DFT results

SnSi3 (No. 164) by PET-OMat-S (machine-learned potential) → lowest zone-center optical phonon frequency (negative if imaginary) 48.45 cm^-1
SnZnCdO4 (No. 74) by PBE+D3(BJ) → theoretical smallest valence-to-conduction band gap at the same k-point 0.556 eV
SrBiS2F (P4/nmm) by PBEsol+D3(BJ) → cell volume per atom 21.9 A^3/atom [measured: volume = 22.98 Å³/atom (300 K, diffraction)]
GaB3P4 (No. 8) by SCAN → theoretical smallest valence-to-conduction band gap at the same k-point 1.090 eV
MoP (P-6m2), at 2.5 GPa by LDA → cell volume per atom 13.8 A^3/atom [measured: MoP (P-6m2) at ambient pressure: volume = 14.35 Å³/atom (diffraction)]
GaSc7N8 (No. 12) by PET-OMat-S (machine-learned potential) → heat of formation -1.71 eV atom⁻¹
zinc telluride, -0.5% biaxial strain in the (001) plane by PBE → crystallographic density D_x 5.464 g/cm3, mean distance to the closest neighbouring atom 2.671 Å, d_min(Zn–first shell) 2.671 Å, longest Zn bond length in the first coordination shell 2.671 Å, strain along the (001) plane normal 0.545 % [measured: unstrained ZnTe (zincblende, F-43m): density = 5.64 g/cm³]
CdTeMoO6 (No. 113), +2.4% biaxial strain in the (001) plane by rev-vdW-DF2 (remark: doubtful) → harmonic mean of the directional hole effective masses 1.832 m_0